Simulation summary

When an orthorhombic Fr2Ni3Te4(110) slab in Fmmm (5.7 Å thick film) is calculated with BEEF-vdW, the vacuum work function is 3.11 eV. When a rhombohedral FeCoPtNi(11-20) slab in R3m (5.2 Å thick film) is calculated with r2SCAN meta-GGA, the vacuum work function is 4.62 eV. We ran DFT (PBEsol) on a tetragonal NiAu2(110) slab in I4/mmm (8.0 Å thick film) and found that its mean nearest-neighbour distance is 2.574 angstrom, its film thickness measured between the outermost atomic centers is 6.074 angstrom and its minimum nearest-neighbour distance is 2.535 angstrom. When a neutral Cu vacancy (VCu) (site 2 of 3) in tetragonal Sr2Cu4AlGe3 in P-4m2 (30-atom host supercell, chemical potentials taken from the elemental phases) is calculated with optPBE-vdW (remark: doubtful: it includes the strain energy of another functional's geometry), the ΔEf is 0.95 eV. We ran r2SCAN+SOC on substitutional In on the Ga site (InGa) (site 3 of 7) in rhombohedral Ga7P4As2Sb in R3m (1/21 substitution) (remark: doubtful: it includes the strain energy of another functional's geometry) and found that its substitution energy E_sub is 0.30 eV. When WMoS2Te2 in Pm is calculated with TASK, the photon energy at which the absorption coefficient reaches 10 μm⁻¹ is 1.680 eV, the reflectivity R(λ = 589 nm) is 41.37 %, the 589 nm refractive index is 4.325, the extinction coefficient at 589 nm is 1.074, the 193 nm refractive index is 1.717 and the extinction coefficient at 193 nm is 2.217. When orthorhombic In3Ga2AsSb4 in Imm2 is calculated with r2SCAN meta-GGA, the average volume per atom is 31.3 Å³ per atom. When γ′-Fe3PtN is calculated with OFR2, the electronic DOS in a window of about ±0.4 eV centered on the Fermi energy is 0.801 states/eV per atom, the spin polarisation near the Fermi level is -65.09 % and the maximum local spin moment is 2.604 μB. When tetragonal TiIrCoAl in P4mm is calculated with HSE06 hybrid DFT (remark: doubtful: it includes the strain energy of another functional's geometry), the enthalpy of formation is -0.71 eV atom⁻¹. When a neutral Pb vacancy (VPb) (site 4 of 4) in orthorhombic ordered PbS0.125Se0.875 in Pmmm (supercell size: 32 atoms) is calculated with HSE06 hybrid DFT (remark: doubtful: differences from other cells or methods may come from unequal k-meshes, smearings or other settings), the calculated largest eigenvalue gap in the neighborhood of the Fermi level is 0.681 eV, the net magnetic moment of the simulation cell (spin only) is 2 μB and the maximum local spin moment is 0.084 μB. We ran HSE06 hybrid DFT on a monoclinic ScInCrF6(100) slab in C2 (11.6 Å thick film) and found that its net magnetic moment μ is 0.44 Bohr magnetons per atom. When an ultrathin sheet of trigonal CrSCl in P3m1 (2-layer stack) is calculated with rVV10, the net magnetic moment μ is 1.00 Bohr magnetons per atom. We ran HSE12s on a sheet of ScSbSe2Te (remark: doubtful) and found that its E_vac − E_CBM is 3.65 eV. We ran r2SCAN+rVV10 on monoclinic ordered GeSe0.25S0.75 in Cm and found that its calculated band gap is 0.55 eV. We ran TM on YNi3AlTl in Imma (remark: doubtful: it includes the strain energy of another functional's geometry) and found that its enthalpy of formation is -0.28 eV atom⁻¹. When orthorhombic Pd2AuCu2 in Cmcm is calculated with HSE06 hybrid DFT, the electronic DOS in a window of about ±0.4 eV centered on the Fermi energy is 0.244 states/eV per atom. We ran r2SCAN meta-GGA on neutral antisite Cu on the Pt sublattice (CuPt) in orthorhombic Pt2NiCu5 in Pmmm (supercell size: 32 atoms) and found that its mean outward NN displacement Δr around the defect is -0.036 angstrom and its maximum atomic displacement in the host lattice is 0.041 angstrom. When a (110) slab of W3GeSi5 (approximately 9 Å thick) is calculated with r2SCAN meta-GGA, the electronic DOS in a window of about ±0.2 eV centered on the Fermi energy is 0.429 states/eV per atom. When a neutral Pt interstitial in HfPtSi in P21/m (36-atom cell, from the pure elements) is calculated with r2SCAN meta-GGA, the ΔEf is 3.86 eV. When the neutral Sn self-interstitial (Sn_i) in rhombohedral Au6Zn8Sn in R-3 (30-atom host supercell, chemical potentials taken from the elemental phases) is calculated with HSE06 hybrid DFT (remark: doubtful: it includes the strain energy of another functional's geometry), the ΔEf is 0.54 eV. When an orthorhombic CdTe(110) slab in Pbca (9.0 Å thick film) is calculated with HSE06 hybrid DFT, the VBM depth below vacuum is 6.03 eV. Experiment gives CdTe (F-43m) an ionisation energy of 5.78 eV ((110) face). When substitutional Sr on the Na site (SrNa) in monoclinic Cs2NaLi3As2 in Pm (1/4 substitution) is calculated with mBEEF (remark: doubtful: it includes the strain energy of another functional's geometry), the substitution energy E_sub is 0.21 eV. When substitutional Ca on the Mg site (CaMg) in tetragonal Ba2MgAg7 in P-4m2 (1/4 substitution) is calculated with DFT-LDA (remark: doubtful: it includes the strain energy of another functional's geometry), the substitution energy E_sub is -0.16 eV. We ran DFT (PBEsol) on monoclinic Zn2HgIn3P3S3 in Cm and found that its enthalpy of formation is -0.38 eV atom⁻¹. When tetragonal Au4Ag4Sn in I4/mmm is calculated with HSE12s, the calculated band gap is 0.00 eV. When a sheet of TaSe2H in R3m (3 layers) is calculated with HSE06+D3 (remark: doubtful), the VBM depth below vacuum is 6.08 eV. When monoclinic Ge5Te6 in C2/m is calculated with r2SCAN meta-GGA, the unit cell dimension a is 7.118 angstrom, the cell parameter along the b axis is 12.61 angstrom, the unit-cell edge length c is 7.173 angstrom, the volumetric mass density is 6.171 g/cm3, the mean nearest-neighbour distance is 2.828 angstrom and the β (conventional cell) is 109.3 °. We ran DFT-LDA on a (11-20) slab of IrCu3Al6 (around 8 angstroms thick, outermost aluminum swapped out for cobalt) and found that its vacuum work function is 4.65 eV. We ran HSE06 hybrid DFT on the (11-20) surface of Co3Zn in R-3m (3.8 Å film) and found that its vacuum work function is 3.98 eV. When a rhombohedral Pd3NiSb8(0001) slab in R-3 (11.1 Å thick film) is calculated with r2SCAN meta-GGA, the electronic DOS in a window of about ±0.2 eV centered on the Fermi energy is 0.402 states/eV per atom. When a monoclinic ordered Hf0.5Ti0.5N(100) slab in C2/m (9.3 Å thick film) is calculated with DFT (PBEsol), the electronic DOS in a window of about ±0.2 eV centered on the Fermi energy is 0.392 states/eV per atom. When a rhombohedral PrAlH6(11-20) slab in R-3m (15.7 Å thick film) is calculated with DFT (PBEsol), the film thickness measured between the outermost atomic centers is 14.91 angstrom and the minimum nearest-neighbour distance is 1.706 angstrom.